DFT results

ordered Cd₀.₅Hg₀.₅S in No. 115 / PBE+D3 / softest optical mode frequency at q = 0 (negative if unstable): 30.40 cm⁻¹
HfSn₂S₅Se, sheet, +0.75% equibiaxial in-plane strain / DFT (r2SCAN) (remark: doubtful) / IP: 6.73 eV
tetragonal PbTiO3 in P4mm, +1.6% biaxial strain in the (001) plane / DFT (PBE) / calculated E_gap: 1.70 eV
ordered AlP₀.₂₅As₀.₅Sb₀.₂₅ in No. 25, biaxial ε∥ = +3%, (001) plane / PET-OMat-S (machine-learned potential) / atomic volume: 25.0 A^3/atom
MoMg in No. 221, lattice parameters set to TiMg values / DFT (PBEsol) (remark: doubtful) / total magnetic moment per atom: 0.52 μB per atom
wurtzite InAs in P63mc / DFT (PBEsol) (remark: without LO-TO splitting) / maximum zone-center phonon frequency (no LO-TO splitting): 211 cm⁻¹ [experiment: InAs (P63mc): highest zone-centre phonon = 217.2 cm⁻¹ (nanostructure, 78 K, Raman scattering)]
NbMoS₂Se₂ in No. 156, lattice parameters set to TiMoS₂Se₂ values / PBE+D3(BJ) / mean nearest-neighbor separation: 2.474 Å / average distance from the Nb site to its 6 nearest neighbors: 2.513 Å
CsRbBr8 in Pc / DFT (PBE) (remark: doubtful) / directionally averaged hole effective mass (harmonic mean): 3.548 m_0
InAgO in No. 111 / DFT (r2SCAN) / atomic volume: 20.1 A^3/atom
wurtzite HgTe, biaxial ε∥ = +1.2%, (11-20) plane / DFT (PBE) / atomic volume: 37.4 A^3/atom [experiment: unstrained HgTe (F-43m): volume = 34.01 Å³/atom (diffraction)]
ordered Ga₀.₅Al₀.₅Sb in No. 31 / MACE-MPA-0+D3(BJ) (machine-learned potential) / GH: 25.97 GPa / E_Hill: 67.81 GPa / isotropic Poisson ratio (VRH): 0.306 / empirically predicted hardness HV: 3.921 GPa / aggregate compressional wave velocity VP: 4.350 km/s / aggregate shear-wave velocity VS: 2.301 km/s [experiment: Ga0.5Al0.5Sb (alloy, F-43m): Knoop hardness = 335 kgf/mm², or 3.29 GPa (polycrystal)]
matlockite-type BaFBr in No. 129 / DFT (PBEsol) / calculated E_gap: 4.66 eV [experiment: band gap = 8.3 eV (excitation spectrum threshold)]